Calculated properties

When CaMg2As2 (P-3m1) is measured, a = 4.34, c = 7.13 Å (CaAl2Si2 type, trigonal, literature diffraction) and the density is 3.4 g/cm³ (Al2CaSi2 type, X-ray density).
Task: estimate the r2SCAN meta-GGA result for trigonal CaMg2As2 in P-3m1.
Answer: a 4.345 Å, lattice parameter c 7.122 Å, mass density 3.401 g cm⁻³, ⟨d_NN⟩ 2.728 Å and average bond length from Ca to its 6 closest atoms 3.082 Å

Task: estimate the HSE06 hybrid DFT result for trigonal GeSi2 in P-3m1 (+3% biaxial strain in the (0001) plane).
Answer: calculated band gap E_g 1.0 eV

Q: What does r2SCAN meta-GGA give for ZnHg3S2Te2 in R3m?
A: The V/N is 29 Å3/atom.

Q: What does DFT (PBEsol) give for hexagonal TiCoSi in P-62m?
A: The V/N is 13 Å3/atom.

Q: What does DFT (PBEsol) give for rhombohedral LiSiNO in R3m?
A: The CBM effective mass is 0.48 m_0.

Q: What does AM05 give for monoclinic Mo3Ag in P2/m?
A: The calculated band gap E_g is 0.0 eV.

Task: estimate the PET-OMAD-S (machine-learned potential) result for rhombohedral ordered Ge0.75Sn0.25 in R3m (remark: without LO-TO splitting).
Answer: highest phonon wavenumber at q = 0 (without LO–TO splitting) 260 cm-1

Q: What does r2SCANh give for orthorhombic ordered In0.6Ga0.4As in Imm2?
A: The calculated band gap E_g is 0.7 eV.